DFT results

evGW@r2SCAN gives La₂PbSnO₆ [R-3] a calculated minimum vertical band gap of 4.549 eV.

optB88-vdW predicts that BaSrH3Cl [C2/m] has a calculated E_gap of 2.10 eV.

In the lab, CaH2 (Pnma) shows a volume of 12.25 Å³/atom (150 K, diffraction). PBEsol+D3 predicts that cotunnite-type CaH₂ [Pnma] has a mean atomic volume of 11.1 Å3/atom.

PBEsol predicts that Ba₂MgSbO₆ [Fm-3m] has a minimum optical phonon frequency ω_min at the Γ point (imaginary modes negative) of 115.1 cm⁻¹.